{"formula": "AlMo6Pt", "sg": "P-4m2", "case": "2 + 2 superlattice", "xc": "PBEsol", "cell volume per atom [A^3/atom]": 15.1}
{"formula": "BaCu2In2Mg4Sr", "sg": "P4mm", "case": "1 + 1 superlattice", "xc": "PBEsol", "ρ [g/cm^3]": 4.464, "mean nearest-neighbour distance [Å]": 2.851, "lattice constant a [Å]": 4.528, "cell parameter along the c axis [Å]": 12.32, "mean interatomic distance between barium and its 16 nearest neighbouring atoms [Å]": 3.671, "mean interatomic distance between strontium and its 16 nearest neighbouring atoms [Å]": 3.618}
{"formula": "Co2IrMo4Rh", "sg": "P4/nmm", "case": "2 + 2 superlattice", "xc": "r2SCAN", "cell volume per atom [A^3/atom]": 13.7}
{"formula": "Ir3Nb2Ru3", "sg": "P-6m2", "case": "1 + 1 superlattice", "xc": "r2SCAN", "density of electronic states g(E) within roughly 0.4 eV on either side of the Fermi level [states/eV per atom]": 0.959}
{"formula": "W2Pd4CdAu", "sg": "R-3m", "case": "1 + 1 superlattice", "xc": "PET-OMAD-S (machine-learned potential)", "bulk modulus B [GPa]": 191}
{"formula": "Cs2PdBiSb", "sg": "Amm2", "case": "1 + 1 superlattice", "xc": "r2SCAN", "remark": "doubtful", "hole conductivity effective mass (directional harmonic mean) [m0]": 1.253}
{"formula": "NiPtTi4", "sg": "P4/mmm", "case": "1 + 1 superlattice", "xc": "r2SCAN", "formation energy [eV/atom]": -0.52}
{"formula": "La2O2STe", "sg": "Aem2", "case": "2 + 2 superlattice", "xc": "r2SCAN", "cell volume per atom [A^3/atom]": 21.5}
{"formula": "MgPt2Si2", "sg": "Cmcm", "xc": "r2SCAN", "cell volume per atom [A^3/atom]": 16.4}
{"formula": "GaNiSc", "sg": "Imma", "xc": "HISS", "cell volume per atom [A^3/atom]": 15.0}
{"formula": "CsI6KRu", "sg": "R-3m", "case": "2 + 2 superlattice", "xc": "PBEsol", "formation energy [eV/atom]": -0.88}
{"formula": "zinc thiogallate", "sg": "P-42m", "xc": "r2SCAN", "formation energy [eV/atom]": -0.89}
{"formula": "Hf2Rh3RuZr2", "sg": "Amm2", "case": "1 + 1 superlattice", "xc": "MS0", "density of electronic states g(E) within roughly 0.4 eV on either side of the Fermi level [states/eV per atom]": 0.431}
{"formula": "Cu2HgS2SbSe2", "sg": "Cm", "case": "2 + 2 superlattice", "xc": "r2SCAN", "cell volume per atom [A^3/atom]": 23.4}
{"formula": "C2HfN2TaTi2", "sg": "C2/m", "case": "2 + 2 superlattice", "xc": "HISS", "calculated VBM–CBM gap [eV]": 0.00}
{"formula": "barium zincate", "sg": "R-3m", "xc": "RS-DDH", "calculated VBM–CBM gap [eV]": 4.93}
{"formula": "B2 RuV", "xc": "r2SCAN", "cell volume per atom [A^3/atom]": 13.4, "lab value": "volume 13.50 Å³/atom (diffraction)"}
{"formula": "YLuBiO2", "sg": "Cmmm", "case": "1 + 1 superlattice", "xc": "PBEsol", "density of electronic states g(E) within roughly 0.4 eV on either side of the Fermi level [states/eV per atom]": 0.115}
{"formula": "alpha-cristobalite GeO2", "sg": "P41212", "xc": "HSE06+BSE", "lowest direct exciton binding energy [eV]": 1.037, "BSE refractive index at 589 nm": 1.765, "lab value": "GeO2 (amorphous): refractive index 1.607 (at 589 nm)"}
{"formula": "Cu2Pd3", "sg": "R-3m", "xc": "MACE-MPA-0 (machine-learned potential)", "cell volume per atom [A^3/atom]": 14.2}
{"formula": "GeC", "sg": "Cmmm", "xc": "PET-MAD-S 1.6 (machine-learned potential)", "cell volume per atom [A^3/atom]": 16.0}
{"formula": "CoMoRu", "sg": "P63/mmc", "xc": "r2SCAN", "lattice constant a [Å]": 4.154, "cell parameter along the c axis [Å]": 5.229, "ρ [g/cm^3]": 10.88, "mean nearest-neighbour distance [Å]": 2.470, "mean interatomic distance between molybdenum and its 11 nearest neighbouring atoms [Å]": 2.619}
{"formula": "AlGa", "sg": "Amm2", "case": "1 + 1 superlattice", "xc": "r2SCAN", "density of electronic states g(E) within roughly 0.4 eV on either side of the Fermi level [states/eV per atom]": 0.367}
{"formula": "PRuSe", "sg": "P21/c", "xc": "SevenNet-l3i5 (machine-learned potential)", "formation energy [eV/atom]": -0.47}